Within DFT (LDA), YTaCl8 (P2) is found to have an E_f of -1.87 eV atom⁻¹.
ordered YAl0.5Ga0.5O3 (R-3, rhombohedral) was studied in DFT-PBE, where its E_f equals -2.95 eV atom⁻¹.
ordered Sn0.25Si0.75 (P3m1, trigonal) was studied in DFT-PBEsol, where its E_f equals 0.14 eV atom⁻¹.
Within DFT-PBEsol, TaVN2 (P321) is found to have an E_f of -1.27 eV atom⁻¹.
Within SevenNet-0+D3(BJ) (machine-learned potential), an ultrathin sheet of SnZnSe2 (R3m, rhombohedral) (1 layer) is found to have an E_f of -0.35 eV atom⁻¹.
MnP-type NiSi (Pnma) was studied in DFT (LDA) (remark: doubtful: it includes the strain energy of another functional's geometry), where its E_f equals -0.58 eV atom⁻¹. In the lab, it shows a formation enthalpy of -89.6 kJ/mol (298 K).
Within SevenNet-0 (machine-learned potential), Sn2GeSeTe2 (P2_1/m, monoclinic) is found to have an E_f of -0.28 eV atom⁻¹.
ordered Ga1.5Al0.5O3 (Cm, monoclinic) was studied in PBE+D3(BJ) (remark: doubtful: it includes the strain energy of another functional's geometry), where its E_f equals -2.12 eV atom⁻¹.
zinc blende Sn0.5Ge0.5 was studied in DFT-PBE (remark: doubtful: it includes the strain energy of another functional's geometry), where its E_f equals 0.04 eV atom⁻¹.
An ultrathin sheet of SnSSe (P2_1/m, monoclinic) (1 layer) was studied in PBE+D3, where its E_f equals -0.29 eV atom⁻¹.
HfZr3NbN5 (Imm2, orthorhombic) was studied in DFT (r2SCAN), where its E_f equals -1.82 eV atom⁻¹.
NaLiTaNbO6 (R3) was studied in DFT-PBEsol, where its E_f equals -2.68 eV atom⁻¹.
Sn2SSe2Te (Pm) was studied in rev-vdW-DF2, where its E_f equals -0.30 eV atom⁻¹.
LiH (Fm-3m) was studied in RPBE, where its E_f equals -0.35 eV atom⁻¹. In the lab, it shows a formation enthalpy of -90.54 kJ/mol, or -0.4692 eV/atom (powder, 298.15 K, National Bureau of Standards evaluation of thermochemical measurements).
Within PBE+D3(BJ), SnPbSi4C5Ge (Cm, monoclinic) (remark: doubtful: it includes the strain energy of another functional's geometry) is found to have an E_f of 0.39 eV atom⁻¹.
Within DFT-PBE, HfSnO4 (I4_1/amd, tetragonal) is found to have an E_f of -2.36 eV atom⁻¹.
Within r2SCAN+D3(BJ), an ultrathin sheet of ordered W0.5Mo0.5Te2 (Cm, monoclinic) (1 layer) is found to have an E_f of -0.09 eV atom⁻¹.
Within vdW-DF-C09, In3As2Sb (Cm, monoclinic) is found to have an E_f of -0.13 eV atom⁻¹.
Within LAK, CdAuP3 (C2/m, monoclinic) (remark: doubtful: it includes the strain energy of another functional's geometry) is found to have an E_f of -0.06 eV atom⁻¹.
Within DFT-PBEsol, Si6Ge2CSn3 (Cm, monoclinic) is found to have an E_f of 0.30 eV atom⁻¹.
Within rev-vdW-DF2, SnGeSe2 (P21/m) is found to have an E_f of -0.35 eV atom⁻¹.
An ultrathin sheet of TaMoAs2I2 (Cm, monoclinic) (1 layer) was studied in DFT (LDA) (remark: doubtful: it includes the strain energy of another functional's geometry), where its E_f equals -0.11 eV atom⁻¹.
Within DFT-PBEsol, ordered Ga0.2Al0.8As0.4P0.6 (P1, triclinic) is found to have an E_f of -0.48 eV atom⁻¹.
thenardite-type silver sulfate was studied in SCAN (remark: doubtful: it includes the strain energy of another functional's geometry), where its E_f equals -1.04 eV atom⁻¹. Experimentally, it has a formation enthalpy of -1.06 eV/atom (298.15 K, evaluated thermochemical table).
Within DFT (LDA), CoNiSi4 (Pmmn, orthorhombic) (remark: doubtful: it includes the strain energy of another functional's geometry) is found to have an E_f of -0.58 eV atom⁻¹.
Within DFT (LDA), Hf2Ta3 (C2/m, monoclinic) is found to have an E_f of 0.09 eV atom⁻¹.
cubic spinel cadmium indate was studied in DFT-PBEsol (remark: doubtful: it includes the strain energy of another functional's geometry), where its E_f equals -1.50 eV atom⁻¹.
Ni6Cd2HgPb3 (P-6m2, hexagonal) was studied in DFT-PBEsol (remark: doubtful: it includes the strain energy of another functional's geometry), where its E_f equals 0.02 eV atom⁻¹.
Within PET-OMat-S (machine-learned potential), TiVSi4 (Amm2) is found to have an E_f of -0.43 eV atom⁻¹.
Within DFT (r2SCAN), a sheet of Hf2SnS6 (C2/m) (1 layer) (remark: doubtful: it includes the strain energy of another functional's geometry) is found to have an E_f of -1.35 eV atom⁻¹.
Within PET-OMat-S+D3(BJ) (machine-learned potential), 2H-WSSe (P6_3mc, hexagonal) is found to have an E_f of -0.75 eV atom⁻¹.
romarchite (tin monoxide) was studied in rev-vdW-DF2, where its E_f equals -1.45 eV atom⁻¹. In experiments on it, the formation enthalpy is -286 kJ/mol (298 K).